Co1 Ge2 Yb1 (Cmcm) was studied in r2SCAN meta-GGA, where its volume equals 17.5 Å³/atom.

Au1 Ge1 La3 Se7 (P6_3) was studied in r2SCAN+rVV10, where its volume equals 25.9 Å³/atom.

Within r2SCAN meta-GGA, Ga4 Hf2 Ta3 (P2_1/c) is found to have a volume of 17.4 Å³/atom.

Li1 O16 Rb3 Ti7 (P1) was studied in r2SCAN meta-GGA, where its volume equals 13.5 Å³/atom.

Within r2SCAN meta-GGA, Al15 Au3 Cu2 La5 (I4mm) is found to have a volume of 20.4 Å³/atom.

As1 La1 Mn2 N2 (P2_1/m) was studied in r2SCAN meta-GGA, where its volume equals 15.6 Å³/atom.

Within r2SCAN+U+rVV10, Br1 Cl1 Fe1 O2 Pb2 (Cm) is found to have a volume of 20.7 Å³/atom.

Within r2SCAN meta-GGA, K2IrBr2F4 (C2/m) is found to have a volume of 22.3 Å³/atom.

Within r2SCAN meta-GGA, Al4 Au1 Pt1 (P4/mmm) is found to have a volume of 17.6 Å³/atom.

Within r2SCAN meta-GGA, Na3Ti2VSe6 (C2/m) is found to have a volume of 21.2 Å³/atom.

Within r2SCAN meta-GGA, B1 Eu1 Pd3 (Pm-3m) is found to have a volume of 16.3 Å³/atom. As measured, it has a volume of 14.78 Å³/atom (diffraction).

Bi6 Ir1 Rh1 (C2/m) was studied in r2SCAN+rVV10, where its volume equals 28.2 Å³/atom.

In6 La1 Y2 (P6/mmm) was studied in r2SCAN meta-GGA, where its volume equals 26.2 Å³/atom.

Cu3 Nb1 O12 Ti3 (R-3) was studied in r2SCAN meta-GGA, where its volume equals 10.6 Å³/atom.

YScSe2 (R-3m) was studied in r2SCAN meta-GGA, where its volume equals 22.1 Å³/atom.

Within r2SCAN+rVV10, C14H13BrCl2N2O2PtS (P-1) is found to have a volume of 11.8 Å³/atom.

Within r2SCAN meta-GGA, Ag3Au (Pmmm) is found to have a volume of 17.3 Å³/atom.

Within r2SCAN meta-GGA, Ca6Au5 (Immm) is found to have a volume of 25.5 Å³/atom.

Ba3 Pd2 (R-3) was studied in r2SCAN meta-GGA, where its volume equals 35.7 Å³/atom.

Cu1 In4 La5 (P4/mmm) was studied in r2SCAN meta-GGA, where its volume equals 29.5 Å³/atom.

Hf2 N2 O1 (C2/m) was studied in r2SCAN meta-GGA, where its volume equals 11.8 Å³/atom.

Within r2SCAN+U, Ba1 O6 Sr1 W1 Y1 (P2) is found to have a volume of 14.5 Å³/atom.

Within r2SCAN meta-GGA, Ga4 Ti3 Zr2 (P2_1/c) is found to have a volume of 17.6 Å³/atom.

Co1 Mg1 Sc1 Y1 (P4mm) was studied in r2SCAN meta-GGA, where its volume equals 21.8 Å³/atom.

Mn1 Ni5 Pt2 (Pbam) was studied in r2SCAN meta-GGA, where its volume equals 12.3 Å³/atom.

B1 Fe6 Nb2 (I4/mmm) was studied in r2SCAN meta-GGA, where its volume equals 12.1 Å³/atom.

Within r2SCAN meta-GGA, Cu1 Ni2 Zn8 (C2/m) is found to have a volume of 12.8 Å³/atom.

Ba1 I1 O6 Sc1 (P312) was studied in r2SCAN meta-GGA, where its volume equals 15.8 Å³/atom.

Within r2SCAN meta-GGA, C3 Sn1 Ti4 (P6_3/mmc) is found to have a volume of 12.5 Å³/atom.

La3SbN (P63/mmc) was studied in r2SCAN+rVV10, where its volume equals 25.7 Å³/atom.

La1 Rh4 Sb3 Sr2 (P-4m2) was studied in r2SCAN meta-GGA, where its volume equals 23.3 Å³/atom.

Within r2SCAN+rVV10, As2 Sn1 Zn1 (R3m) is found to have a volume of 25.0 Å³/atom. In the lab, As2 Sn1 Zn1 (I-42d) shows a volume of 25.04 Å³/atom (diffraction).